First-principles data

compound; symmetry; system; functional; remark; atomic volume [Å^3/atom]; experiment
γ-MoNi3; -; +1.2% (010) biaxial strain; HSE06; -; 11.6; unstrained MoNi3 (Pmmn): volume = 11.90 Å³/atom (diffraction)
orthorhombic Mn2CoNi3; Cmmm, no. 65; -; SOGGA; -; 10.7; -
Sc4Sb2BiP; P-3m1; -; LDA; -; 22.6; -
triclinic C5H5N3Te; P-1, no. 2; -; HSE06+D3; -; 12.6; -
ScGa2YN4; Pmm2; -; HSE06; -; 13.7; -
monoclinic tantalum ditelluride; C2/m, no. 12; P = 4.5 GPa; BEEF-vdW; -; 25.2; TaTe2 (C2/m) at ambient pressure: volume = 26.32 Å³/atom (diffraction)
tetragonal WCu3; P4/mmm, no. 123; -; PBEsol; -; 12.5; -
Mn5Ga2Ge; I-4m2; +2% biaxial strain in the (001) plane; PBEsol; "not the ground state; doubtful: the cells may be in different spin or electronic states, so their differences needn't come from the stated change"; 12.4; -
anti-B-sesquioxide-type magnesium nitride; -; -; r2SCAN; -; 11.5; -
orthorhombic WRu2Pt; Amm2, no. 38; -2% (001) biaxial strain; mBEEF; -; 13.8; -
tetragonal HfTa2Si2; P4/mbm, no. 127; -; MACE-MPA-0 (machine-learned potential); -; 16.2; -
tetragonal GdScSi; I4/mmm, no. 139; +3% (001) biaxial strain; MACE-MPA-0 (machine-learned potential); -; 24.0; -
trigonal NiRuF6; P312, no. 149; ε_[1-100] = -1%, uniaxial; MACE-MPA-0 (machine-learned potential); -; 12.1; -
trigonal PbZnBiH; P3m1, no. 156; -; PET-OMat-S (machine-learned potential); -; 22.7; -
orthorhombic Hf3SnO8; Cmmm, no. 65; -; PBEsol; -; 10.8; -
Sc5SeS4; Immm; -; HSEsol; -; 17.5; -
trigonal In3AlN3Sb; P3m1, no. 156; -; rev-vdW-DF2; -; 18.2; -
tetragonal Ta5VPt2; P-4m2, no. 115; -; PBEsol; -; 16.4; -
monoclinic Li8Ba2Bi3Sb; Pm, no. 6; -; PET-MAD-S 1.6 (machine-learned potential); -; 25.7; -
tetragonal Hf3MoC4; I4/mmm, no. 139; -; r2SCAN; -; 11.9; -
orthorhombic ordered LaZn3Si0.5Ge0.5; Amm2, no. 38; -; HISS; -; 19.2; -
cubic LiZrPdIn; P-43m, no. 215; -; mBEEF; -; 17.3; -
orthorhombic C8H4Cr2O8P2; Cmce, no. 64; -; LDA+U; -; 12.0; volume = 14.39 Å³/atom (123 K, diffraction)
rhombohedral ordered Sn1.5Si1.5N4; R3, no. 146; -; PET-OMat-S (machine-learned potential); -; 12.5; -